{"compound": "ordered Sn0.5Si0.5S2", "space_group": "P-4m2", "system": "neutral sulfur vacancy (VS) (next to 2 Sn), relative to the pure elements, supercell of 24 atoms", "method": "r²SCAN+rVV10", "formation energy E_f [eV]": 1.14}
{"compound": "GeSi5C5Sn", "space_group": "P3m1", "method": "MACE-MPA-0 (machine-learned potential)", "Hill shear modulus [GPa]": 75.99, "Hill-averaged Young's modulus [GPa]": 194.5, "elastic stiffness constant C11 [GPa]": 247.2, "elastic stiffness constant C12 [GPa]": 72.74, "elastic stiffness constant C13 [GPa]": 103.2, "elastic stiffness constant C33 [GPa]": 283.7}
{"compound": "gallium aluminum oxide GaAlO3", "space_group": "R-3", "system": "(11-20)-oriented surface, 7.3 Å thick layer", "method": "DFT (PBE)", "calculated direct band gap [eV]": 2.334, "experiment": "GaAlO3 (alloy, R-3c): band gap 6.45 eV (film, XPS energy-loss onset)"}
{"compound": "SnSi5", "space_group": "P3m1", "system": "(11-20) surface, 5.9 Å film, hydrogen-capped", "method": "DFT (PBE)", "remark": "doubtful: it includes the strain energy of another functional's geometry", "E_surf with the bulk solid and H2 molecules as reference states [J/m²]": 0.087}